Simulation summary

We ran mTASK on Nb2Pt2S6TeSe (Cm) and found that its computed band gap is 0.0 eV.
We ran WC on rhombohedral CaSrS₂O₈ (R3̄, no. 148) and found that its computed smallest direct gap is 6.180 eV.
When rhombohedral intermetallic Mo₅Al₂ (R3̄m, no. 166) (constrained to the Fe₅Al₂ lattice) is calculated with DFT (PBEsol), the mean distance to the nearest neighbour is 2.436 Å and the mean distance from the Mo site to its first shell of neighbours is 2.587 Å.
When B2 MoW (Pm3̄m, no. 221) (biaxial ε∥ = +2%, (001) plane) is calculated with r2SCAN meta-GGA, the density of states within about 0.2 eV of the Fermi level is 0.490 states/eV per atom, the mean Fermi velocity is 6.259 10⁵ m/s, the energy relative to the unstrained cell is 21.25 meV/atom and the mean in-plane stress, positive in tension is 10.88 GPa.
We ran HSE06 hybrid DFT on rhombohedral intermetallic Pd₆Cd (R3̄, no. 148) and found that its formation energy is -0.2 eV/atom.
When Sc4RuAg3 (P4/mmm) is calculated with r2SCAN meta-GGA, the formation energy is -0.4 eV/atom.
When tetragonal CFN (P4/nmm, no. 129) is calculated with rVV10 (remark: doubtful), the hole mass (harmonic mean over directions) is 2.483 m_e.
We ran r2SCAN meta-GGA on tetragonal strontium rhodium phosphide (SrRh₄P₃) (P4/mmm, no. 123) and found that its formation energy is -1.0 eV/atom.
When trigonal niobium tungsten titanium carbide (Nb₃WTi₂C₆) (P3̄m1, no. 164) is calculated with PET-OMAD-S (machine-learned potential), the formation energy is -0.6 eV/atom.
We ran SCAN on hexagonal YSe (yttrium monoselenide) (P6₃mc, no. 186) and found that its volume is 32 Å³/atom. In the lab, YSe (Fm-3m) shows a volume of 23.76 Å³/atom (diffraction).
We ran DFT (PBEsol) on rhombohedral SrB₂PbO₆ (R3̄, no. 148) (biaxial ε∥ = +1.5%, (0001) plane) and found that its energy relative to the unstrained cell is 3.027 meV/atom and its mean in-plane stress, positive in tension is 2.722 GPa.
When Ti5TaPt6 (Cmmm) is calculated with DFT (PBEsol), the volume is 15 Å³/atom.
We ran r²SCAN+D3(BJ) on triclinic FeTeCl₇ (P1, no. 1) and found that its lattice constant a is 6.442 Å, its lattice constant b is 8.279 Å, its lattice constant c is 9.807 Å, its density is 2.836 g/cm³ and its mean distance to the nearest neighbour is 2.246 Å. Measurements on it find a = 6.539, b = 8.388, c = 9.966 Å (X-ray diffraction, on the paper's own axes).
We ran PBEsol+SOC on rhombohedral NiO (nickel monoxide) (R3̄m, no. 166) (remark: doubtful) and found that its mean electron effective mass is 0.90 m_e.
We ran r2SCAN meta-GGA on orthorhombic intermetallic Ti₃NbMn₄ (Pmmm, no. 47) and found that its computed band gap is 0.0 eV.
We ran r2SCAN meta-GGA on orthorhombic iron iridium nitride (FeIrN₄) (P2₁2₁2, no. 18) and found that its density of states within about 0.4 eV of the Fermi level is 0.305 states/eV per atom.